First-principles data

crystal & space group & system & theory & remark & refractive index & birefringence & measured \\
\hline
Ge & - & - & HSE06 & of the electrons alone, at long wavelengths & 3.98 & 0.000 & refractive index = 4 (rounded) \\
Bi2Mo2O9 & P21/c & on the r2SCAN+D4 structure & r2SCAN & of the electrons alone, at long wavelengths & 2.23 & 0.0465 & - \\
orthorhombic I & Cmce, #64 & - & B3LYP & it relaxed far from the starting structure; of the electrons alone, at long wavelengths & 1.77 & 1.00 & refractive index = 3.34 (at 1800 nm) \\
Bi$_{4}$Ge$_{3}$O$_{12}$ & I$\bar{4}$3d, #220 & - & BLYP & of the electrons alone, at long wavelengths & 2.10 & 0.000 & refractive index = 2.15 (quoted scintillator value) \\
rock salt BaSe & - & - & revPBE & of the electrons alone, at long wavelengths & 2.25 & 0.000 & refractive index = 2.268 (B1, at 589 nm) \\
β-GaS & P6$_{3}$/mmc, #194 & - & r²SCAN+rVV10 & of the electrons alone, at long wavelengths & 2.43 & 0.317 & refractive index = 2.715 (at 633 nm) \\
1T-ZrS$_{2}$ & - & geometry: r2SCAN-rVV10 & r²SCAN+rVV10 with independent particles and G0W0's gap, at 589 nm & - & 3.14 & 0.495 & refractive index = 1.74 (along c) \\
tetragonal ZnF$_{2}$ & - & r2SCAN-optimized structure & r²SCAN with independent particles and HSE06's gap, at 589 nm & - & 1.51 & 0.0245 & refractive index = 1.497 (rutile, single crystal) \\
cubic CdF$_{2}$ & - & r2SCAN-optimized structure & r²SCAN with spin-orbit coupling, by independent particles and with the shift to HSE06's gap, at long wavelengths & - & 1.59 & 0.000 & refractive index = 1.5726 (at 632.8 nm) \\
cubic perovskite MnRbF$_{3}$ & - & using the r2SCAN+U-optimized structure & HSE06 & on the structure from r²SCAN+U, of the electrons alone, at long wavelengths & 1.50 & 0.000 & refractive index = 1.483 (powder, at 589 nm, grain immersion) \\
rock salt NaI & - & - & RPBE & of the electrons alone, at long wavelengths & 1.77 & 0.000 & refractive index = 1.774 (cubic, at 589 nm) \\
PbO & P4/nmm, #129 & - & r²SCANh & of the electrons alone, at long wavelengths & 2.29 & 0.0725 & refractive index = 2.65 (litharge), size of the birefringence = 0.13 (litharge, at 671 nm, ordinary minus extraordinary index, Li light) \\
NiWO4 & P2/c & on the r2SCAN+U structure & HSE06 & on the structure from r²SCAN+U, of the electrons alone, at long wavelengths & 2.22 & 0.129 & - \\
ZnTe & - & geometry: r2SCAN-rVV10 & r²SCAN with spin-orbit coupling & by independent particles and with the shift to HSE06's gap, at long wavelengths & 2.73 & 0.000 & refractive index = 2.99 (cubic, at 633 nm) \\
scheelite-type NaIO$_{4}$ & - & - & BLYP & of the electrons alone, at long wavelengths & 1.74 & 0.0510 & refractive index = 1.743 (H0_4, tetragonal, at 589 nm, along c) \\
rock salt LiI & - & geometry: r2SCAN-rVV10 & PBEsol & on the structure from r²SCAN+rVV10, of the electrons alone, at long wavelengths & 2.06 & 0.000 & refractive index = 1.955 (at 589 nm, 298 K) \\